CsNa2BO3 (Pmmn): calculated and measured properties

Volume. Calculations give 14.1 Å³/atom with r2SCAN+rVV10, 14.36 Å³/atom with DFT (r2SCAN), 15.02 Å³/atom with DFT (PBE), 14.41 Å³/atom with SevenNet-l3i5+D3(BJ) (machine-learned potential) and 15.16 Å³/atom with MACE-MPA-0 (machine-learned potential). In the lab it is 14.52 Å³/atom (diffraction).